| Crystal | Symmetry | Case | Theory | Remark | Atomic volume [Å³ per atom] | expt. |
|---|---|---|---|---|---|---|
| BaReSbBi | I4/mmm | - | MACE-MPA-0 (machine-learned potential) | - | 29.7 | - |
| cubic Fe13Ge3 (iron germanide) | Pm-3m | - | PBEsol | - | 11.2 | - |
| orthorhombic In2GaP3 (indium gallium phosphide) | Imm2 | - | PET-OMAD-S (machine-learned potential) | - | 23.5 | - |
| trigonal Sn7Si5 (tin silicide) | P3m1 | - | PET-OMAD-S (machine-learned potential) | - | 27.9 | - |
| ZrO2 | P42/nmc | - | SevenNet-0 (machine-learned potential) | - | 11.8 | volume 11.13 Å³/atom (diffraction) |
| rhombohedral LiWO2 (lithium tungsten oxide) | R-3m | - | PBE | - | 9.2 | - |
| AlB2-type NbB2 | - | under uniaxial strain of -2% in the [0001] direction | PBEsol | - | 9.0 | - |
| NiCu7 | Cmmm | - | PET-OMat-S (machine-learned potential) | - | 11.6 | - |
| hcp Cd | - | under uniaxial strain of +0.75% in the [11-20] direction | PBE | - | 21.9 | unstrained Cd (P63/mmc): volume 21.59 Å³/atom (diffraction) |
| trigonal Cu2InAlO4 (copper indium aluminum oxide) | P-3m1 | (10-10) in-plane biaxial strain of +1.5% | PBEsol | - | 11.9 | - |
| LaHF | F-43m | at 12 GPa | PBE | - | 14.3 | - |
| tetragonal V-Zn compound V4Zn5 | I4/mmm | (001) in-plane biaxial strain of -1.6% | PBEsol | - | 13.3 | unstrained V4Zn5 (I4/mmm): volume 14.22 Å³/atom (diffraction) |
| Se2S | C2 | -1% biaxial strain in the (001) plane | PET-OMAD-S+D3(BJ) (machine-learned potential) | doubtful: it relaxed to a cell whose proportions differ from the given one's by over 8% | 21.1 | - |
| ErNbO4 | I-4m2 | - | PBEsol | - | 14.4 | - |
| tetragonal Pb2HfNbO6 (lead hafnium niobium oxide) | P4/mmm | (110) in-plane biaxial strain of -1.2% | PBEsol | - | 13.4 | - |
| L10 PdAu | P4/mmm | - | EAM (force field) | - | 15.8 | - |
| MgAl2O4 | R3m | -0.5% biaxial strain in the (0001) plane | PBE | - | 9.6 | unstrained MgAl2O4 (Fd-3m): volume 9.45 Å³/atom (diffraction) |
| B1 LiCl | - | under uniaxial strain of +1% in the [111] direction | PBE | - | 17.3 | unstrained LiCl (Fm-3m): volume 17.00 Å³/atom (diffraction) |
| Sn2S2SeTe | P3m1 | -0.5% uniaxial strain along [0001] | PBE+D3(BJ) | - | 25.1 | - |
| monoclinic Ti4Pt3NiSi8 (titanium platinum nickel silicide) | Pm | - | r2SCAN | - | 15.2 | - |
| monoclinic SnCdTeSe | Cm | - | PBE | - | 29.3 | - |
| orthorhombic MgSiN2 | - | - | CHGNet 0.3.0 (machine-learned potential) | - | 10.9 | - |
| hexagonal Co-Cu compound Co5Cu | P-6m2 | - | MEAM (force field) | - | 11.2 | - |
| orthorhombic Pb2ZrTiO6 (lead zirconium titanium oxide) | Amm2 | - | PBE | - | 14.4 | - |
| rhombohedral Hf3Sn3N8 (hafnium tin nitride) | R-3m | - | PBEsol | - | 13.1 | - |
| BeZnS2 | P3m1 | -3% biaxial strain in the (0001) plane | MACE-MPA-0 (machine-learned potential) | - | 16.6 | - |
| rhombohedral CaCo2SnO6 (calcium cobalt tin oxide) | R32 | 9 GPa | LDA | - | 9.2 | - |
| cubic Fe-Pt compound FePt | Pm-3m | - | EAM (force field) | not the ground state | 12.3 | FePt (P4/mmm): volume 13.70 Å³/atom (diffraction) |
| monoclinic ZrGe3O8 | Pm | - | CHGNet 0.3.0 (machine-learned potential) | - | 14.3 | - |
| monoclinic CdMg2ZnS3Se | Cm | (001) in-plane biaxial strain of -2.4% | PBEsol | - | 22.6 | - |
| Ru3Ir | Imm2 | -1.6% biaxial strain in the (100) plane | PBE | - | 13.6 | - |
| monoclinic BaNi2As2 (barium nickel arsenide) | C2/m | (001) in-plane biaxial strain of -1.2% | PBEsol | - | 19.2 | - |